Simulation summary

Task: estimate the rVV10 result for C11H17NO3 [P1, no. 1].
Answer: length of lattice vector a 5.735 Å, lattice parameter b 6.416 Å, c 8.333 Å, density 1.322 g/cc, mean nearest-neighbour distance 1.164 Å and shortest center-to-vertex distance in the H coordination polyhedron 1.080 Å

Task: estimate the hybrid DFT (HSE06) result for Be4 Cd1 S3 Te2 [Imm2, no. 44].
Answer: length of lattice vector a 3.732 Å, lattice parameter b 3.788 Å, c 27.32 Å, density 4.299 g/cc, mean nearest-neighbour distance 2.252 Å and shortest center-to-vertex distance in the Cd coordination polyhedron 2.526 Å

Q: What does hybrid DFT (HSE06) give for the copper gold bismuth telluride CuAuBi2Te6 [Cm, no. 8] (+0.8% axial strain in the [001] direction)?
A: The length of lattice vector a is 19.84 Å, the lattice parameter b is 4.509 Å, the c is 7.502 Å, the density is 7.146 g/cc, the mean nearest-neighbour distance is 2.751 Å and the shortest center-to-vertex distance in the Cu coordination polyhedron is 2.610 Å.

Q: What does DFT-PBEsol give for intermetallic HfMnCoPt [Pmmm, no. 47] (-1% (001) biaxial strain)?
A: The length of lattice vector a is 3.624 Å, the lattice parameter b is 3.829 Å, the c is 4.087 Å, the density is 14.27 g/cc, the mean nearest-neighbour distance is 2.636 Å and the shortest center-to-vertex distance in the Mn coordination polyhedron is 2.636 Å.

Q: What does r2SCAN+D3(BJ) give for TaW3S7Te [P3m1] (+1.5% uniaxial strain along [11-20])?
A: The length of lattice vector a is 3.252 Å, the c is 25.07 Å, the density is 7.772 g/cc, the mean nearest-neighbour distance is 2.445 Å, the shortest center-to-vertex distance in the S coordination polyhedron is 2.399 Å and the longest S–neighbour distance in the first coordination sphere is 2.458 Å.

Q: What does DFT (r2SCAN) give for ordered Hg0.4Cd0.6Se0.8Te0.2 [Imm2, no. 44] (+1% (100) biaxial strain)?
A: The length of lattice vector a is 4.383 Å, the lattice parameter b is 4.472 Å, the c is 31.31 Å, the density is 6.395 g/cc, the mean nearest-neighbour distance is 2.698 Å and the shortest center-to-vertex distance in the Cd coordination polyhedron is 2.676 Å.

Experiment gives Co3N (hexagonal close-packed) a density of 7.92 g/cm³.
Q: What does DFT-PBEsol give for hexagonal Co3N?
A: The length of lattice vector a is 4.464 Å, the c is 4.276 Å, the density is 8.587 g/cc and the mean nearest-neighbour distance is 1.847 Å.

Task: estimate the DFT (r2SCAN) result for the zirconium titanium tungsten silicide Zr2TiWSi4 [Pm, no. 6] (+1.5% (001) biaxial strain).
Answer: length of lattice vector a 5.193 Å, lattice parameter b 3.796 Å, c 6.572 Å, density 6.752 g/cc, mean nearest-neighbour distance 2.550 Å and shortest center-to-vertex distance in the W coordination polyhedron 2.597 Å

Task: estimate the r2SCAN+D3(BJ) result for C6H14N4O4Te2 [P-1] (at 0.5 GPa).
Answer: length of lattice vector a 6.044 Å, lattice parameter b 7.647 Å, c 8.486 Å, density 2.293 g/cc, mean nearest-neighbour distance 1.173 Å and shortest center-to-vertex distance in the O coordination polyhedron 1.212 Å

Measurements on Cr7Se8 (C2/m) find b = 7.374 Å (diffraction, on the paper's own axes) and a density of 5.91 g/cm³ (monoclinic, X-ray density, X-ray diffraction).
Q: What does DFT-PBEsol give for Cr7Se8 [C2/m]?
A: The length of lattice vector a is 11.44 Å, the lattice parameter b is 7.309 Å, the c is 8.451 Å, the density is 6.290 g/cc, the mean nearest-neighbour distance is 2.514 Å and the angle β between the conventional lattice vectors a and c is 131.9 deg.

In experiments on V4C3 (R-3m), a = 2.917, c = 27.83 Å (ζ, single crystal, hexagonal cell, carbon-deficient).
Task: estimate the DFT (r2SCAN) result for V4C3 [R-3m].
Answer: length of lattice vector a 2.908 Å, c 27.86 Å, density 5.854 g/cc and mean nearest-neighbour distance 2.028 Å

Experiment gives As2Te3 (R-3m) a = 4.047, c = 29.492 Å (300 K, powder diffraction). Experiment gives As2Te3 (monoclinic, C2/m) a density of 6 g/cm³ (single crystal, 293 K).
Q: What does HSE06+D3 give for rhombohedral As2Te3?
A: The length of lattice vector a is 4.023 Å, the c is 29.34 Å, the density is 6.452 g/cc, the mean nearest-neighbour distance is 2.834 Å, the shortest center-to-vertex distance in the Te coordination polyhedron is 2.804 Å and the longest Te–neighbour distance in the first coordination sphere is 2.956 Å.